Computed values

| formula | space group | theory | result | observed |
|---|---|---|---|---|
| Ba5HTe2F7 | P1 | HSE06 | calculated direct band gap 2.53 eV | - |
| K2MgPuO6 | Fm-3m | r²SCAN | volume per atom 14 A^3/atom | - |
| SrBe(OH)4 | Cc, monoclinic | HSE06 | calculated direct band gap 6.55 eV | - |
| Cs2LuReH6 | Fm-3m, cubic | r2SCAN+rVV10 | net magnetization 0.0 μB per atom | - |
| CaBe2P2 | P-3m1, trigonal | HSEsol | volume per atom 16 A^3/atom | - |
| Sr2Ir3Cu7 | P6/mmm, hexagonal | r²SCAN | density 10.13 g/cm³; cohesive energy of the solid 4.45 eV per atom; N(EF) 0.547 per eV per atom | - |
| Mn3O2F4 | P42/mnm, tetragonal | r2SCAN+U | formation energy from the elements -2.6 eV per atom | - |
| SrPd2As2 | I4/mmm, tetragonal | r²SCAN | density 7.52 g/cm³; E_compound − E_competing phases 1 meV per atom; cohesive energy of the solid 3.99 eV per atom; N(EF) 0.37 per eV per atom | - |
| Pb2Th5O12 | C2/m, monoclinic | r²SCAN | net magnetization 0.0 μB per atom | - |
| Ba2FeOsO6 | P-3m1, trigonal | r²SCAN | net magnetization 0.2 μB per atom | - |
| Li2TlCuCl4 | I-42m, tetragonal | r²SCAN | formation energy from the elements -1.4 eV per atom | - |
| monoclinic TaTe2 | C2/m, monoclinic | r²SCAN | volume per atom 29 A^3/atom | volume = 26.32 Å³/atom (diffraction) |
| CdMn3Te4 | P-4m2, tetragonal | r²SCAN | calculated direct band gap 2.06 eV | - |
| Th2V2Fe15 | R-3m, rhombohedral | r²SCAN | volume per atom 14 A^3/atom | - |
| cubic Co3O4 | - | HSE06 | calculated direct band gap 3.42 eV | - |
| K4Hf5O12 | P-3m1, trigonal | an optimally tuned hybrid (PBE-based) | tuned short-range Hartree–Fock exchange fraction 28.1 %; quadratic spread of the Wannier function used to tune the functional 1.17 Å² | - |